Computed values

Within DFT (PBE), a Ga atom occupying a Zn lattice site (site 3 of 4) in ordered Mg<sub>0.2</sub>Zn<sub>0.8</sub>O (R3m, No. 160) (8.33% Ga substitution) is found to have a length of lattice vector a of 3.280 Å, a c-axis length of 40.03 Å, a mean dopant-site bond length (CN = 4) of 1.912 Å and a volumetric strain based on volume per atom of 0.704 %.

Within DFT (PBEsol), HfTa<sub>4</sub>C<sub>5</sub> (hafnium tantalum carbide) (C2/m, No. 12) is found to have a length of lattice vector a of 10.48 Å, a unit-cell parameter b of 3.158 Å, a c-axis length of 7.743 Å, a volumetric mass density of 14.32 g cm⁻³, a mean nearest-neighbor separation of 2.220 Å and a β angle of the conventional unit cell of 119.5 °.

Within DFT (PBE), Ni<sub>2</sub>AuSn intermetallic (P4/mmm, No. 123) is found to have a length of lattice vector a of 4.145 Å and a c-axis length of 3.481 Å.

ordered Al<sub>0.25</sub>In<sub>0.5</sub>Ga<sub>0.25</sub>As (P-42m, No. 111) was studied in DFT (r2SCAN), where its length of lattice vector a equals 5.875 Å, its c-axis length equals 5.911 Å, its volumetric mass density equals 5.095 g cm⁻³, its mean nearest-neighbor separation equals 2.514 Å and its average bond length from As to its 4 closest atoms equals 2.551 Å.

L12 TiPd<sub>3</sub> was studied in DFT (PBEsol), where its length of lattice vector a equals 3.869 Å. In experiments on TiPd3 (Pm-3m), a = 3.82 Å (diffraction).

ZrTi<sub>2</sub>O (zirconium titanium oxide) (Cmmm, No. 65) was studied in DFT (PBE), where its length of lattice vector a equals 4.674 Å, its unit-cell parameter b equals 8.426 Å, its c-axis length equals 3.037 Å, its volumetric mass density equals 5.635 g cm⁻³, its mean nearest-neighbor separation equals 2.152 Å and its minimum atomic pair distance r<sub>min</sub> equals 2.091 Å.

Within DFT (r2SCAN), ordered AlAs<sub>0.25</sub>Sb<sub>0.75</sub> (Pmm2, No. 25) is found to have a length of lattice vector a of 4.282 Å, a unit-cell parameter b of 8.578 Å, a c-axis length of 6.046 Å, a volumetric mass density of 4.099 g cm⁻³, a mean nearest-neighbor separation of 2.576 Å and an average bond length from As to its 4 closest atoms of 2.508 Å.

Within PBE+D3(BJ), BiSbSTe<sub>2</sub> (R3m, No. 160) is found to have a length of lattice vector a of 4.212 Å, a c-axis length of 28.84 Å, a volumetric mass density of 6.949 g cm⁻³, a mean nearest-neighbor separation of 2.944 Å and an average interlayer spacing of 9.614 Å.

Within DFT (PBE), Co<sub>3</sub>Ir intermetallic (Pmm2, No. 25) is found to have a length of lattice vector a of 2.610 Å, a unit-cell parameter b of 4.124 Å, a c-axis length of 4.431 Å, a volumetric mass density of 12.85 g cm⁻³, a mean nearest-neighbor separation of 2.524 Å and an average bond length from Co to its 12 closest atoms of 2.562 Å.

Within DFT (PBEsol), ordered Cd<sub>0.5</sub>Zn<sub>0.5</sub>S (R3m, No. 160) is found to have a length of lattice vector a of 3.938 Å, a c-axis length of 39.22 Å, a volumetric mass density of 4.577 g cm⁻³, a mean nearest-neighbor separation of 2.390 Å and a minimum atomic pair distance r<sub>min</sub> of 2.315 Å.

Within DFT (PBEsol), Au substituting for Pt in Ir3Pt (Pmmn) (12.5% Au) is found to have a length of lattice vector a of 2.731 Å, a unit-cell parameter b of 3.849 Å, a c-axis length of 10.93 Å, a mean dopant-site bond length (CN = 12) of 2.758 Å and a volumetric strain based on volume per atom of 0.372 %.

An As atom occupying a Se lattice site in SbSeI (P2<sub>1</sub>/c, No. 14) (1 in every 12 substituted) was studied in rev-vdW-DF2, where its length of lattice vector a equals 4.134 Å, its unit-cell parameter b equals 10.47 Å, its c-axis length equals 8.762 Å, its mean dopant-site bond length (CN = 3) equals 2.745 Å and its volumetric strain based on volume per atom equals -0.219 %.